Ga3OBr5 (P-1)
functional: hybrid DFT (HSE06)
theoretical least direct gap: 4.21 eV

CoBO3 (Ama2)
functional: hybrid DFT (HSE06)
theoretical least direct gap: 2.72 eV

HfZr3O8 (I-42m)
functional: hybrid DFT (HSE06)
theoretical least direct gap: 5.88 eV

K4MgS3 (C2/m)
functional: hybrid DFT (HSE06)
theoretical least direct gap: 3.63 eV
density: 1.96 g/cm³
energy above competing phases: 85 meV/atom

AlSi2ON3 (P63/m)
functional: HSEsol
theoretical least direct gap: 4.76 eV
density: 3.17 g/cm³
energy above competing phases: 41 meV/atom
expt.: band gap = 6.2 eV (beta-sialon, ceramic), density = 3.123 g/cm³ (β, calculated from lattice parameters)

Bi2CoFeO6 (R3)
functional: hybrid DFT (HSE06)
theoretical least direct gap: 3.04 eV
density: 8.92 g/cm³
energy above competing phases: 86 meV/atom

KGdS2 (R-3m)
functional: hybrid DFT (HSE06)
theoretical least direct gap: 3.31 eV
density: 4.06 g/cm³
energy above competing phases: -190 meV/atom
expt.: KGdS2 (R-3m): band gap = 3.76 eV (doped, band edge in photoluminescence excitation)

Na2NiTiO4 (P2/m)
functional: DFT (r2SCAN)
theoretical least direct gap: 1.71 eV

BaSr3Si2O8 (P-1)
functional: DFT (r2SCAN)
theoretical least direct gap: 5.48 eV

BiAuO2 (P21/m)
functional: DFT (r2SCAN)
theoretical least direct gap: 1.90 eV

Mg2ZnN2 (R-3m)
functional: DFT (r2SCAN)
theoretical least direct gap: 2.19 eV

AgScSe2 (R3m)
functional: hybrid DFT (HSE06)
theoretical least direct gap: 2.45 eV

LaYCS (R3m)
functional: hybrid DFT (HSE06)
theoretical least direct gap: 0.74 eV
density: 5.35 g/cm³

Li5Mg2AlP4 (I-42m)
functional: DFT (r2SCAN)
theoretical least direct gap: 1.89 eV

Sc2RuGe (F-43m)
functional: hybrid DFT (HSE06)
theoretical least direct gap: 1.54 eV
density: 6.70 g/cm³
energy above competing phases: 240 meV/atom

LaB3O6 (R3)
functional: hybrid DFT (HSE06)
theoretical least direct gap: 7.34 eV
density: 5.10 g/cm³
energy above competing phases: 37 meV/atom
expt.: LaB3O6 (monoclinic, C2/c): density = 4.18 g/cm³ (single crystal)